{"compound": "HfTiRh6", "space_group": "P4/mmm", "method": "r2SCAN", "remark": "metallic, and in good metals electrons carry most of the heat", "electronic contribution to the thermal conductivity at 300 K (Wiedemann–Franz law) [W/m·K]": 53, "K/G": 1.91, "longitudinal sound velocity [km s⁻¹]": 5.88, "transverse speed of sound [km s⁻¹]": 3.27, "average sound speed v_avg [km s⁻¹]": 3.64, "T_D [K]": 444, "minimum lattice contribution to the thermal conductivity [W/m·K]": 1.2}
{"compound": "Fe2Co", "space_group": "Cmmm", "method": "r2SCAN", "remark": "metallic, and in good metals electrons carry most of the heat", "electronic thermal conductivity at 300 K from the Wiedemann–Franz law (PBEsol) [W/m·K]": 230, "K/G": 1.75, "longitudinal sound velocity [km s⁻¹]": 6.50, "transverse speed of sound [km s⁻¹]": 3.70, "average sound speed v_avg [km s⁻¹]": 4.11, "T_D [K]": 544, "minimum lattice contribution to the thermal conductivity [W/m·K]": 1.5}
{"compound": "ScIrSi", "space_group": "Pnma", "method": "r2SCAN", "remark": "metallic, and in good metals electrons carry most of the heat", "electronic contribution to the thermal conductivity at 300 K (Wiedemann–Franz law) [W/m·K]": 9.8, "K/G": 1.84, "longitudinal sound velocity [km s⁻¹]": 5.81, "transverse speed of sound [km s⁻¹]": 3.26, "average sound speed v_avg [km s⁻¹]": 3.63, "T_D [K]": 430, "minimum lattice contribution to the thermal conductivity [W/m·K]": 1.1}
{"compound": "YPd2Sn", "space_group": "Fm-3m", "method": "r2SCAN", "remark": "metallic, and in good metals electrons carry most of the heat", "electronic contribution to the thermal conductivity at 300 K (Wiedemann–Franz law) [W/m·K]": 7.3, "K/G": 5.63, "longitudinal sound velocity [km s⁻¹]": 4.01, "transverse speed of sound [km s⁻¹]": 1.52, "average sound speed v_avg [km s⁻¹]": 1.72, "T_D [K]": 192, "minimum lattice contribution to the thermal conductivity [W/m·K]": 0.55, "lab value": "Debye temperature = 210 K (cubic L21 Heusler, ceramic, calorimetric, relaxation calorimetry)"}
{"compound": "CaCu2Si", "space_group": "P6_3/mmc", "method": "r2SCAN", "remark": "metallic, and in good metals electrons carry most of the heat", "electronic contribution to the thermal conductivity at 300 K (Wiedemann–Franz law) [W/m·K]": 60, "K/G": 1.70, "longitudinal sound velocity [km s⁻¹]": 5.40, "transverse speed of sound [km s⁻¹]": 3.10, "average sound speed v_avg [km s⁻¹]": 3.44, "T_D [K]": 393, "minimum lattice contribution to the thermal conductivity [W/m·K]": 0.95}
{"compound": "Mg6GaSn", "space_group": "P4/mmm", "method": "r2SCAN", "remark": "metallic, and in good metals electrons carry most of the heat", "electronic contribution to the thermal conductivity at 300 K (Wiedemann–Franz law) [W/m·K]": 84, "K/G": 1.71, "longitudinal sound velocity [km s⁻¹]": 5.05, "transverse speed of sound [km s⁻¹]": 2.90, "average sound speed v_avg [km s⁻¹]": 3.22, "T_D [K]": 346, "minimum lattice contribution to the thermal conductivity [W/m·K]": 0.79}
{"compound": "L12 HoGa3", "method": "r2SCAN", "remark": "metallic, and in good metals electrons carry most of the heat", "electronic contribution to the thermal conductivity at 300 K (Wiedemann–Franz law) [W/m·K]": 50, "K/G": 1.84, "longitudinal sound velocity [km s⁻¹]": 3.97, "transverse speed of sound [km s⁻¹]": 2.23, "average sound speed v_avg [km s⁻¹]": 2.48, "T_D [K]": 278, "minimum lattice contribution to the thermal conductivity [W/m·K]": 0.66}
{"compound": "Ca3MgAg2", "space_group": "P4/mmm", "method": "r2SCAN", "remark": "metallic, and in good metals electrons carry most of the heat", "electronic thermal conductivity at 300 K from the Wiedemann–Franz law (PBEsol) [W/m·K]": 53, "K/G": 2.34, "longitudinal sound velocity [km s⁻¹]": 3.78, "transverse speed of sound [km s⁻¹]": 1.97, "average sound speed v_avg [km s⁻¹]": 2.21, "T_D [K]": 219, "minimum lattice contribution to the thermal conductivity [W/m·K]": 0.48}